First-principles data

Ba3ZnO4 (R-3c) by r2SCAN+rVV10 → lattice thermal conductivity along a at 300 K by the Boltzmann equation in r2SCAN 2.25 W/(m K), lattice thermal conductivity along b at 300 K by the Boltzmann equation in r2SCAN 2.25 W/(m K), lattice thermal conductivity along c at 300 K by the Boltzmann equation in r2SCAN 2.21 W/(m K), free path beyond which half of the heat is carried at 300 K by the Boltzmann equation in r2SCAN 15.8 nm, mean lattice thermal conductivity with one isotope of each element at 300 K by the Boltzmann equation in r2SCAN 2.24 W/(m K), share of the heat-carrying phonons' scattering that is by four-phonon collisions at 300 K by the Boltzmann equation in r2SCAN 8.0 %
Mn5PdS8 (F-43m) by Boltzmann equation in r2SCAN (remark: without scattering by electrons or spins; metallic, and in good metals electrons carry most of the heat; the lattice part leaves out scattering by electrons, so may be too high) → ratio of the best direction's lattice thermal conductivity to the worst's at 300 K by the Boltzmann equation in r2SCAN 1.00, lattice thermal conductivity in its worst direction at 300 K by the Boltzmann equation in r2SCAN 4.35 W/(m K), mean lattice thermal conductivity in r2SCAN at 300 K 4.35 W/(m K)
Zn2CoTa2O8 (C2/c) by HSE06 (remark: the magnetic order is undecided) → largest atomic moment 2.64 μB, magnetisation 0.24 T, lead of parallel spins over the best other order 0.0 meV per magnetic atom
NaCa2N (R3m) by G0W0@r2SCAN → lifetime of electrons at 2 eV by G0W0 3.5 fs, inelastic mean free path of electrons at 2 eV by G0W0 1.3 nm, inelastic mean free path of electrons at 5 eV by G0W0 0.4 nm, lifetime of holes at 2 eV by G0W0 10.0 fs, inelastic mean free path of holes at 2 eV by G0W0 1.2 nm
NaBiS2 (R-3m) by r2SCAN+rVV10 → volume 23.4 Å³/atom
Li2MnSiS4 (I-4) by HSE06, on the structure from r2SCAN → electronic permittivity 4.17
HfSnO4 (P2/c) by BSE on r2SCAN → linear dichroism of the O K edge 1.35 Mb, depth of the O K edge's first peak under the conduction band by the Bethe-Salpeter equation 0.2 eV
Aurivillius-phase lead bismuth niobate (Cmc2_1) by DD-r2SCANH with spin-orbit coupling → calculated band gap 3.74 eV; vs experimental value: band gap 2.88 eV (Aurivillius, undoped, single-phase)
LuNi4As2 (P4_2/mnm), (201) face, no spin by r2SCAN → surface energy 1.54 J/m2
Ba2Si3O8 (P21/c) by r2SCAN → volume 15.8 Å³/atom; vs experimental value: volume 15.64 Å³/atom (diffraction)
sodalite-type Cd4Al6O12Te by r2SCAN → share of the heat-carrying phonons' scattering that is by four-phonon collisions at 300 K by the Boltzmann equation in r2SCAN 7.0 %
ScTi2N2 (Immm) by r2SCAN with the coupling to phonons → Sommerfeld coefficient γ in r2SCAN 10.02 mJ/(mol K²)
Pd3Bi2S2 (C2/m) by r2SCAN+rVV10 → energy of formation -0.39 eV/atom
Y6BeSe5 (C2/m) by PBEsol → phonon-limited resistivity at 300 K 33.7 μΩ cm
Y6MnBi2 (P-62m) by r2SCAN → net moment 0.15 μB/atom
MgCd2ZnTe4 (I-42m) by r2SCAN → density 5.17 g/cm³, energy above competing phases 9 meV/atom, cohesive energy 2.48 eV/atom
scheelite scandium vanadate by DD-r2SCANH → calculated band gap 4.38 eV; vs experimental value: ScVO4 (I41/amd): optical gap 3.49 eV (77 K, lowest band of the luminescence excitation spectrum)
AuCrSe2 (R3m) by r2SCAN → net moment 0.00 μB/atom
Fe2Ni (Cmcm), (021) face by r2SCAN → work function 3.97 eV
zincblende gallium antimonide by r2SCAN+rVV10 → density 5.58 g/cm³, energy above competing phases -204 meV/atom, cohesive energy 3.11 eV/atom; vs experimental value: density 5.62 g/cm³ (298 K), cohesive energy 3.01 eV per atom (four-coordinate structure)
Y3CoO6 (Cmc2_1), (221) face by r2SCAN (remark: may be polar) → surface energy 1.05 J/m2
Tl2Te3 (C2/c) by Slack's formula on r2SCAN's elastic constants → lattice thermal conductivity at 300 K by Slack's formula 0.4 W/(m K); vs experimental value: thermal conductivity 0.5 W/(m K) (polycrystal, lattice part, hot-pressed, approximate)
CaCdGe2As4 (I-4) by r2SCAN+rVV10 → net moment 0.00 μB/atom
CuCo4InSe8 (F-43m), temperature: 300 by Boltzmann equation in PET-MAD, on a structure that the potential relaxed and DFT didn't → mean lattice thermal conductivity at 300 K by the Boltzmann equation in a learned potential 6.84 W/(m K), lattice thermal conductivity in its best direction at 300 K by the Boltzmann equation in a learned potential 6.84 W/(m K), lattice thermal conductivity in its worst direction at 300 K by the Boltzmann equation in a learned potential 6.84 W/(m K), ratio of the best direction's lattice thermal conductivity to the worst's at 300 K by the Boltzmann equation in a learned potential 1.00, mean lattice thermal conductivity with one isotope of each element at 300 K by the Boltzmann equation in a learned potential 6.95 W/(m K), mean width of the phonons, as a share of their frequency, at 300 K by the Boltzmann equation in a learned potential 0.74 %